PBE run on sulvanite-type copper tantalum selenide finished: atomic volume = 24 A^3/atom
SevenNet-0 (machine-learned potential) run on LaSi2NbO8 (I-4m2, tetragonal) finished: atomic volume = 12 A^3/atom
PBE+D3(BJ) run on In3AlAs4 (Cm, monoclinic) finished: atomic volume = 27 A^3/atom
MACE-MPA-0 (machine-learned potential) run on Ta2C (Fd-3m) finished: atomic volume = 14 A^3/atom; vs lab value: Ta2C (P-3m1): volume = 13.77 Å³/atom (293 K, diffraction)
PET-MAD-S 1.6 (machine-learned potential) run on LiGeSi (R3m, rhombohedral) finished: atomic volume = 19 A^3/atom
SevenNet-0 (machine-learned potential) run on Al2Ga4P3As3 (Cm) finished: atomic volume = 22 A^3/atom
PET-MAD-S 1.6 (machine-learned potential) run on GaAlSb2 (R3m) finished: atomic volume = 29 A^3/atom
PBEsol run on Nb2MoCo9 (R3m) finished: atomic volume = 11 A^3/atom
PBEsol run on tetrapalladium sulfide (P-421c, tetragonal) finished: atomic volume = 14 A^3/atom
r2SCAN+D3(BJ)-ATM run on W2S3Se (C2/m, monoclinic) finished: atomic volume = 19 A^3/atom
PBEsol run on SrSnS2 (P21/c, monoclinic) finished: atomic volume = 25 A^3/atom
PBEsol run on Y2Re4SiGeC2 (Amm2, orthorhombic) finished: atomic volume = 16 A^3/atom
PBEsol run on thiospinel CuTi2S4 (Fd-3m) finished: atomic volume = 17 A^3/atom; vs lab value: volume = 17.89 Å³/atom (293 K, diffraction)
PET-OMat-S+D3(BJ) (machine-learned potential) run on NbVO5 (Cm, monoclinic) finished: atomic volume = 14 A^3/atom
PET-OMAD-S (machine-learned potential) run on Ta2NbN3 (P-6, hexagonal) finished: atomic volume = 11 A^3/atom
PBE run on Ca3Zn6As3Bi2P (P31m) finished: atomic volume = 23 A^3/atom
PBE run on CdSb2 (Pna21, orthorhombic) finished: atomic volume = 37 A^3/atom
PBE run on Sc2InGa2N5 (Cm, monoclinic) finished: atomic volume = 11 A^3/atom
r²SCAN run on Na3Ba3BiP2 (P-6, hexagonal) finished: atomic volume = 31 A^3/atom
PET-OMat-S (machine-learned potential) run on ZrTiGe2Si2 (C2, monoclinic) finished: atomic volume = 16 A^3/atom
PBE run on Co3Al2Fe (P-3m1) finished: atomic volume = 12 A^3/atom
PBE run on orthorhombic MgSiN2 (Pna21) finished: atomic volume = 11 A^3/atom
PET-OMat-S (machine-learned potential) run on FePtSi2 (P21, monoclinic) finished: atomic volume = 13 A^3/atom
r²SCAN run on SnSiGe2 (Imm2) finished: atomic volume = 25 A^3/atom